First-principles data

InAlO3 in R3m | WC (remark: doubtful) | hole mass (harmonic mean over directions): 1.472 m_e
L12 Ti3Al in Pm-3m | DFT-LDA (remark: doubtful: it includes the strain energy of another functional's geometry) | energy of mixing from Al and Ti in the Fm-3m structure: -324.1 meV/atom
D022 niobium trialuminide, +2% strain along the [110] axis, no transverse cell relaxation | DFT (PBEsol) (remark: without LO-TO splitting) | highest zone-center phonon: 360 cm⁻¹
ZnTe in F-43m | revPBE | electron effective mass: 0.09 electron masses; vs measured: electron mass 0.12 m_e (weighted average over directions)
B1 lithium chloride | GLLB-SC | computed smallest direct gap: 10.62 eV; vs measured: band gap 9.4 eV
CaF2-type PtGa₂, external pressure of 2 GPa | DFT (PBE) | computed band gap: 0.0 eV; vs measured: PtGa2 (CaF2 type, Fm-3m) at ambient pressure: band gap 0 eV (a metal, no gap)
germanium carbide in R3̄m, no. 166, ε_[0001] = -1.2%, uniaxial | PBE+D3 | electron effective mass: 0.31 electron masses
TiWMoAl in F4̄3m, no. 216 | r2SCAN meta-GGA | bulk modulus: 203 GPa
zinc-blende AlAs in F-43m, at 1 GPa | DFT (PBEsol) | electron effective mass: 0.31 electron masses; vs measured: AlAs (zincblende, F-43m) at ambient pressure: electron mass 0.35 m_e (300 K)
TaNb3 in P4/mmm | DFT (PBEsol) | phonon-limited resistivity at 300 K: 18 μΩ cm
face-centered cubic palladium | LAK (remark: doubtful) | density of states within about 0.4 eV of the Fermi level: 1.499 states/eV per atom
cubic barium metastannate in Pm3̄m, no. 221 | DFT (PBE) (remark: doubtful) | hole mass (harmonic mean over directions): 1.015 m_e
B3 titanium(IV) carbide | PBEsol on HSE06 bands+SOC (remark: doubtful) | electron mobility at 300 K (mean over directions): 330.4 cm²/(V s)
h-scandium(III) nitride | PET-OMAD-S (machine-learned potential) | bulk modulus: 163 GPa; vs measured: ScN (Fm-3m): bulk modulus 221 GPa (powder, synchrotron XRD in a diamond anvil cell to 53.9 GPa)
AlBN₂ in P4̄m2, no. 115 | PET-OMAD-S (machine-learned potential) (remark: doubtful: the cell and its end members may not have kept one structure) | energy of mixing from BN and AlN in the F-43m structure: 337.0 meV/atom
B2 ruthenium monoaluminide | r2SCAN meta-GGA | elastic constant C44: 136.2 GPa | Drude plasma energy (mean over directions): 8.038 eV | resistivity times mean free path, ρλ (mean over directions): 5.542 10⁻¹⁶ Ω m² | Poisson's ratio (Hill average): 0.273 | longitudinal speed of sound in a polycrystal: 6.883 km/s | transverse speed of sound in a polycrystal: 3.846 km/s; vs measured: Poisson's ratio 0.28 (polycrystal, experimental column of Table 8)
α-titanium in P6₃/mmc, no. 194, +1.6% (0001) biaxial strain | r2SCAN meta-GGA | resistivity times mean free path, ρλ (in the basal plane): 12.34 10⁻¹⁶ Ω m² | resistivity times mean free path, ρλ (along c): 10.99 10⁻¹⁶ Ω m² | energy relative to the unstrained cell: 5.862 meV/atom | mean in-plane stress, positive in tension: 3.296 GPa
β-strontium carbodiimide in R3̄m, no. 166, +0.8% (0001) biaxial strain | DFT (PBEsol) (remark: without LO-TO splitting) | highest zone-center phonon: 2039 cm⁻¹
NaCl-type caesium hydride | HSE06 hybrid DFT | computed smallest direct gap: 2.800 eV; vs measured: band gap 4.4 eV (at zero pressure)
TaWVRu in F4̄3m, no. 216 | MACE-MPA-0 (machine-learned potential) | volume: 15 Å³ per atom
B1 common salt, ε_[110] = -1.6%, uniaxial | GW (G₀W₀@PBE) | computed band gap: 8.0 eV; vs measured: unstrained NaCl (NaCl type, Fm-3m): band gap 8.5 eV
RhTe in P63/mmc | PET-OMAD-S (machine-learned potential) (remark: without LO-TO splitting) | highest zone-center phonon: 206 cm⁻¹
hydrophilite (calcium dichloride) | HSE06@PBE | computed smallest direct gap: 7.220 eV; vs measured: band gap 10.5 eV (single crystal, XPS and quantum yield)
rock-salt CaS in Fm-3m | DFT (PBEsol) | density: 2.683 g/cm³ | mean distance to the nearest neighbour: 2.816 Å | lattice constant a: 5.632 Å | mean distance from the S site to its 6 nearest neighbours: 2.816 Å; vs measured: density 2.56 g/cm³ (oldhamite), a = 5.68 Å (cF8)
PtAgCu2 in I-4m2 | EAM (force field) | lowest optical phonon at the zone centre (negative if imaginary): 130.3 cm⁻¹
ZnO in F-43m | DFT (PBEsol) | shear modulus (Hill average): 38.85 GPa | Young's modulus (Hill average): 107.1 GPa | elastic constant C11: 171.9 GPa | elastic constant C12: 134.4 GPa | elastic constant C44: 62.99 GPa; vs measured: ZnO (hexagonal, P63mc): Young's modulus 122 GPa (polycrystal, 293 K); ZnO (wurtzite, P63mc): shear modulus 46.3 GPa (single crystal, 298 K, Hill average from single-crystal constants, ultrasonic pulse)
zinc-blende GaSb in F-43m, +1% biaxial strain in the (001) plane | PBEsol on HSE06 bands+SOC | electron mobility at 300 K (mean over directions): 41830 cm²/(V s) | electron mobility at 300 K (in the strained plane, on average): 40490 cm²/(V s) | electron mobility at 300 K (normal to the strained plane): 44500 cm²/(V s) | hole mobility at 300 K (mean over directions): 1698 cm²/(V s) | hole mobility at 300 K (in the strained plane, on average): 1267 cm²/(V s) | hole mobility at 300 K (normal to the strained plane): 2559 cm²/(V s); vs measured: unstrained GaSb (F-43m): electron mobility 5000 cm²/(V s) (295 K); unstrained GaSb (sphalerite, F-43m): hole mobility 1400 cm²/(V s) (298 K)
Al2PAs in I-42d | GFN1-xTB (tight binding) (remark: without LO-TO splitting) | highest zone-center phonon: 402 cm⁻¹
lithium zirconium nitride in P3̄m1, no. 164 | MACE-MPA-0 (machine-learned potential) | volume: 10 Å³ per atom
Al in Fm-3m, -1% uniaxial strain along [001] | r2SCAN meta-GGA | resistivity from phonons at 300 K (in the basal plane): 2.080 μΩ cm | resistivity from phonons at 300 K (along c): 2.086 μΩ cm | electron-phonon coupling constant λ: 0.367 | electrons' mean free path at 300 K: 27.88 nm; vs measured: unstrained Al (Fm-3m): electron–phonon coupling constant 0.4 (approximate); unstrained Al (fcc, Fm-3m): resistivity 2.82 μΩ cm (293 K), resistivity 2.65 μΩ cm (300 K)
B1 cadmium monoxide | DFT (PBE) | volume: 14 Å³ per atom; vs measured: volume 12.95 Å³/atom (diffraction)
SnGe₄Si in I4̄m2, no. 119 | r2SCAN meta-GGA | lattice constant a: 4.084 Å | lattice constant c: 17.40 Å | density: 5.006 g/cm³ | mean distance to the nearest neighbour: 2.480 Å